First-principles data

Formula	Space group	Case	experiment	Method	Volume [Å³/atom]
KNbO3	Pm-3m	+1.2% uniaxial strain along [111]	unstrained KNbO3 (P4mm): volume 12.98 Å³/atom (diffraction)	GGA-PBE	13.1
vacancy-ordered double perovskite Rb2SnBr6	Fm-3m	at 3 GPa	-	SevenNet-0+D3(BJ) (machine-learned potential)	29.3
orthorhombic Ge2N2O	Cmc21, No. 36	-	volume 13.68 Å³/atom (diffraction)	MACE-MPA-0+D3(BJ) (machine-learned potential)	13.8
tetragonal Lu5Fe15C4 (lutetium iron carbide)	P4/mmm, No. 123	-	-	GGA-PBE	12.2
trigonal Al4TeSe2S	P3m1, No. 156	-	-	PBE+D3(BJ)	25.1
monoclinic Sn2PbSiGe4	Pm, No. 6	-	-	r²SCAN	27.5
NbSi3C4	P3m1	-	-	PW91	11.4
hexagonal LaZn5 intermetallic	P6/mmm, No. 191	-1.6% equibiaxial strain in (0001)	unstrained LaZn5 (P6/mmm): volume 18.36 Å³/atom (296 K, diffraction)	SevenNet-0 (machine-learned potential)	18.3
tetragonal tantalum trialuminide	P4/mmm, No. 123	-	TaAl3 (I4/mmm): volume 15.75 Å³/atom (293 K, diffraction)	GGA-PBE	16.8
Ge3N4	P31c	+1.2% uniaxial strain along [0001]	-	GGA-PBEsol	12.5
monoclinic Mg4SeTe3	Cm, No. 8	+1.5% equibiaxial strain in (001)	-	GGA-PBE	32.8
monoclinic CdAlS2Cl	P2/m, No. 10	P = 3 GPa	-	r²SCAN	21.6
Li3Al2Bi2	C2/m	-	-	GGA-PBEsol	22.9
zinc-blende SiGe	-	-	-	r²SCAN	21.3
anatase TiO2	I41/amd	-	volume 12.01 Å³/atom (diffraction)	GGA-PBEsol	11.3
Ru	Im-3m	-	Ru (P63/mmc): volume 13.55 Å³/atom (diffraction)	GGA-PBE	14.2